With r2SCAN meta-GGA, we obtain for Cd3Zn2Se5 [R3m] a lattice parameter a of 4.193 angstrom, a unit-cell parameter c of 51.95 angstrom, a D_calc of 5.435 g/cm3, an average nearest-neighbor distance of 2.545 angstrom, a shortest Se–neighbor distance in the first coordination shell of 2.446 angstrom and a d_max from Se to its first coordination shell of 2.649 angstrom. Calculations on CdMnSe2 [Pm] (+2% biaxial strain in the (100) plane) with r2SCAN meta-GGA yield a d_max from Cd to its first coordination shell of 2.683 angstrom and a perpendicular strain ε_⊥ along the (100) normal of -1.828 %. With r2SCAN meta-GGA, we obtain for O8Ti3Zr [C222, no. 21] (biaxial ε_∥ = +0.8%, (010) plane) an electron effective mass of 0.70 mₑ. Calculations on rock-salt CGe (biaxial ε_∥ = +1.5%, (001) plane) with PET-OMat-S (machine-learned potential) (remark: without LO-TO splitting) yield a highest phonon wavenumber at q = 0 (without LO–TO splitting) of 280 cm⁻¹. With PBE+U, we obtain for K2Mn2O13Ta4 [C2/m, no. 12] a largest atomic spin magnetic moment of 4.600 Bohr magnetons. Calculations on AsLiN4NaP [I-4, no. 82] (+0.75% uniaxial deformation along [001]) with PET-OMAD-S (machine-learned potential) yield a cell volume per atom of 11.1 Å^3/atom. Calculations on GeO8SiZr2 [P3m1, no. 156] with DFT (PBEsol) yield a formation energy per atom of -2.59 eV atom⁻¹. With DFT (PBEsol), we obtain for Ge4Si2Ta3 [C2, no. 5] (+2.25% shear deformation between [010] and [001]) a density of states within about 0.2 eV of the Fermi energy of 0.393 states/eV per atom, an E_strained − E_unstrained of 2.952 meV per atom and a stress in shear of 2.717 GPa. Calculations on RbNiAlF6 [Imma] with PBE+U yield a formation energy per atom of -3.24 eV atom⁻¹. Calculations on a free-standing 2D crystal of HfSe4V (in-plane strain: +4%, biaxial) with MS2 yield a net spin moment of 0.19 μB per atom. Calculations on Br7Ga4 [R-3m, no. 166] with r2SCAN meta-GGA yield a directionally averaged hole effective mass (harmonic mean) of 2.478 mₑ. Calculations on In6Se7 [P21/m, no. 11] (+1.6% strain along the [010] axis, no transverse cell relaxation) with r2SCAN meta-GGA yield a calculated lowest direct bandgap of 0.222 eV. Experiment gives unstrained In6Se7 (P21/m) a smallest direct gap of 0.81 eV (20 K, microthermoreflectance).